Compound	Symmetry	System	measured	Method	Remark	Average volume per atom [Å^3/atom]
platinum (Pt)	Fm-3m	+1% axial strain in the [111] direction	unstrained Pt (Fm-3m): volume = 15.08 Å³/atom (diffraction)	PET-MAD-S 1.6 (machine-learned potential)	-	15.4
Zn₃Mg₃SeTe₅	P3m1	-	-	DFT-PBEsol	-	29.5
Ti₄CuAg intermetallic	Cmmm	-	-	SevenNet-0 (machine-learned potential)	-	16.4
wurtzite silicon carbide	-	+2.4% equibiaxial strain in (11-20)	unstrained SiC (P63mc): volume = 10.34 Å³/atom (diffraction)	WC	-	11.0
GaBiSb₂S₆	R3m	-	-	r²SCAN+D3(BJ)	-	23.2
ZrAgZnIn intermetallic	P4mm	-	-	DFT-PBEsol	-	18.3
Sc₃K₃Se₂STe₃	Cm	+0.8% axial strain in the [100] direction	-	DFT-PBEsol	-	27.7
vanadium platinum carbide (V₂PtC)	R3m	-	-	PET-OMat-S (machine-learned potential)	-	11.9
indium platinum telluride (InPt₂Te₃)	P-3m1	-	-	DFT (LDA)	-	23.3
titanium niobium boride (Ti₃NbB₄)	Cm	-	-	SevenNet-l3i5 (machine-learned potential)	-	10.9
Mn₅Pb intermetallic	Cmmm	-	-	PET-OMat-S (machine-learned potential)	-	13.1
Sc₂GeTe	P6₃/mmc	+1.2% axial strain in the [11-20] direction	-	DFT (r2SCAN)	-	23.5
ordered K₀.₅Rb₀.₅TlO	Cm	-	-	DFT (r2SCAN)	-	24.7
SrH₂PbO₂BrCl	Cm	-	-	MS0	-	19.0
silica (SiO₂)	C222₁	+4.5% axial strain in the [001] direction	unstrained SiO2 (C2221): volume = 15.08 Å³/atom (diffraction)	r²SCAN+D3(BJ)	doubtful: the cell's symmetry or starting geometry may have kept it from a lower structure	15.1
BaVN3	Cmcm	at 8 GPa	-	hybrid DFT (HSE06)	-	14.4
HfLiNO	Pmmn	-	-	MACE-MPA-0+D3(BJ) (machine-learned potential)	-	10.5
Sr4PN3	Cm	-	-	hybrid DFT (HSE06)	-	25.4
BaPdLiIn intermetallic	R3m	-	-	DFT (r2SCAN)	-	27.7
RhPb₂ intermetallic	I4/mcm	-	volume = 21.64 Å³/atom (diffraction)	HISS	-	21.5
Sr₂LiPO	P4/mmm	-	-	PBEsol+D3(BJ)	-	19.3
InLa₂ intermetallic	Cmcm	-	-	HSEsol	-	32.5
SbTaO4	I41/a	-	SbTaO4 (Pnna): volume = 13.37 Å³/atom (diffraction)	hybrid DFT (HSE06)	-	12.7
C54 TiSi2	Fddd	-	volume = 14.14 Å³/atom (diffraction)	r²SCAN+rVV10	-	13.9
Ti₄VCo intermetallic	P4/mmm	-	-	DFT (r2SCAN)	-	14.9
Nb3TiCN2	Imm2	-	-	PET-MAD-S 1.6 (machine-learned potential)	-	11.9
Mg2ScAl3O8	Cm	-	-	MACE-MPA-0 (machine-learned potential)	-	9.4
2H-gold	-	-	volume = 17.77 Å³/atom (diffraction)	DFT (r2SCAN)	-	17.6
SiCl3	R-3	at 6 GPa	-	optPBE-vdW	-	22.4
sodium scandium copper chloride (NaScCu₂Cl₆)	R-3	-	-	DFT-PBEsol	-	22.5
yttrium indium oxide (Y₄In₂O)	I4/mmm	-	-	DFT (LDA)	-	23.5
tantalum molybdenum carbide (TaMoC₂)	P-6	-	-	SOGGA	-	11.2